Crystal, Space group, System, experiment, Method, Remark, Top optical phonon [cm-1]
Li2SiTeO6, R3, -, -, SevenNet-0 (machine-learned potential), without LO-TO splitting, 678
sulfur(VI) oxide (SO3), P21/c, -, -, r2SCAN+D3(BJ), without LO-TO splitting, 1527
HfTaSi2C4, P3m1, -, -, r2SCAN meta-GGA, without LO-TO splitting, 820
La3CSb, Pm-3m, -, -, DFT-LDA, without LO-TO splitting, 286
2H-VTe2, P63/mmc, on the lattice of MoTe2, -, rVV10, without LO-TO splitting, 279
L21 NbCo2Al, -, (001)-plane biaxial strain: +0.8%, -, MACE-MPA-0 (machine-learned potential), without LO-TO splitting, 331
Sr2AsCl, R-3m, +3% biaxial strain in the (0001) plane, -, r2SCAN meta-GGA, without LO-TO splitting, 156
RhPdZnAl, P4mm, at 3 GPa, -, MACE-MPA-0 (machine-learned potential), without LO-TO splitting, 306
ZrAgAu4, F-43m, lattice fixed to that of ZrAgCu4, -, r2SCAN meta-GGA, without LO-TO splitting, 439
TiTa2Nb3, P4/mmm, +1.5% uniaxial strain along [110], -, HSE06 hybrid DFT, without LO-TO splitting, 203
AgCuZnSiS4, I-4, -, -, DFT (PBEsol), without LO-TO splitting, 490
GaAl2N3, P63mc, 12 GPa, -, r2SCAN meta-GGA, without LO-TO splitting, 916
MgHg3Se4, P-43m, -, -, PET-OMAD-S (machine-learned potential), without LO-TO splitting, 267
TlPO4, I-4, -, -, WC, without LO-TO splitting, 952
berndtite (stannic sulfide), P-3m1, -, "highest zone-centre phonon 339 cm⁻¹ (single crystal, room-temperature far-infrared reflectivity)", r2SCAN+D3(BJ), without LO-TO splitting, 345
CdAs2PbO6, R3, -, -, r2SCAN meta-GGA, without LO-TO splitting, 769
Hf3N, P6322, -, -, HSE06 hybrid DFT, without LO-TO splitting, 536
SnZrCl6, R-3, -, -, DFT (PBEsol), without LO-TO splitting, 322
HfAuZn2, F-43m, -, -, r2SCAN meta-GGA, without LO-TO splitting, 162
MgHg4Se2Te3, R3m, -, -, r2SCAN meta-GGA, without LO-TO splitting, 260
Sb2Se2Te, R-3m, -2% [11-20] uniaxial strain, -, PET-OMat-S+D3(BJ) (machine-learned potential), without LO-TO splitting, 182
Co2NiAl, P4/mmm, -, -, BEEF-vdW, without LO-TO splitting, 339
YLiO2, P63/mmc, -, -, LDA+U, without LO-TO splitting, 912
AgF, P63/mmc, -, -, HISS, doubtful: it relaxed to a cell whose proportions differ from the given one's by over 8%; without LO-TO splitting, 335
HfSnPtSe6, R3, 4.5 GPa, -, r2SCAN+D3(BJ), without LO-TO splitting, 238
Cd2Zn2S3Se, Pmm2, -, -, Stillinger-Weber (force field), without LO-TO splitting, 443
zinc germanium dinitride (ZnGeN2), P63/mmc, -, "ZnGeN2 (Pna21): highest zone-centre phonon 785.9 cm⁻¹ (single crystal, polarized micro-Raman)", DFT (PBEsol), without LO-TO splitting, 907
MnNi4, Immm, -, -, MEAM (force field), without LO-TO splitting, 300
Ga2BP3, P3m1, -, -, PET-OMAD-S (machine-learned potential), without LO-TO splitting, 712
In5P3As2, I-4m2, -, -, GFN1-xTB (tight binding), without LO-TO splitting, 349
W2P3, P-6m2, -, -, vdW-DF, without LO-TO splitting, 513
HfPd5, Cmmm, -, -, r2SCAN meta-GGA, without LO-TO splitting, 201